{"compound": "orthorhombic ZrPtSi", "space_group": "#62", "system": "(001) surface plane, 15.1 Å thick film", "method": "rev-vdW-DF2", "remark": "doubtful: it includes the strain energy of another functional's geometry", "surface energy [J/m²]": 2.59}
{"compound": "monoclinic ScSbSTe2", "space_group": "#8", "system": "2D slab, 1 monolayer", "method": "PBE+D3(BJ)", "cleavage energy [J/m²]": 0.42}
{"compound": "tetragonal Nb2HfO6", "space_group": "#136", "system": "(001) surface plane, 13.4 Å thick film", "method": "HSE06", "remark": "doubtful: the cells may differ in a second way, such as a distortion that only some of them made, so their differences needn't come from the stated change", "work function [eV]": 3.37}
{"compound": "monoclinic Ti3Ta2NbC6", "space_group": "#12", "system": "(100) surface plane, 9.3 Å thick film", "method": "PBE", "work function [eV]": 3.98}
{"compound": "aluminum nitride", "system": "thin (0001)-oriented layer, ≈15 Å thick, Al → Ga substitution at the outermost Al sites", "method": "PBE", "calculated band gap [eV]": 2.20}
{"compound": "monoclinic Zr2WTiSe8", "space_group": "#12", "system": "2D slab, 1 monolayer", "method": "rev-vdW-DF2", "work function [eV]": 5.23}
{"compound": "calcium fluoride", "system": "thin (111)-oriented layer, ≈13 Å thick, F → H substitution at the outermost F sites", "method": "r2SCAN", "ionization potential [eV]": 6.27}
{"compound": "monoclinic ScInTa2O8", "space_group": "#3", "method": "RPBE", "remark": "doubtful: it includes the strain energy of another functional's geometry", "energy of mixing from InTaO4 and ScTaO4 in the P2/c structure [meV/atom]": 4.507}
{"compound": "orthorhombic gold(III) oxide", "space_group": "#43", "system": "(010) surface plane, 6.4 Å thick film", "method": "PBE+D4", "ionization potential [eV]": 6.49}
{"compound": "spinel sodium molybdate", "method": "HSE06@PBE", "calculated band gap [eV]": 6.30, "expt.": "optical gap 4.57 eV (absorption edge from [F(R)hv]^2 plot, UV-Vis diffuse reflectance)"}
{"compound": "monoclinic YAl3N4", "space_group": "#12", "system": "(100) surface plane, 9.9 Å thick film", "method": "HSE06@PBE", "calculated band gap [eV]": 2.32}
{"compound": "chalcopyrite magnesium silicon arsenide", "space_group": "#122", "system": "P_As, sublattice concentration 1/16", "method": "optB88-vdW", "calculated widest gap near the Fermi level [eV]": 1.267, "calculated gap between filled and empty levels [eV]": 1.267, "expt.": "undoped MgSiAs2 (I-42d): optical gap 1.83 eV (at an unstated temperature)"}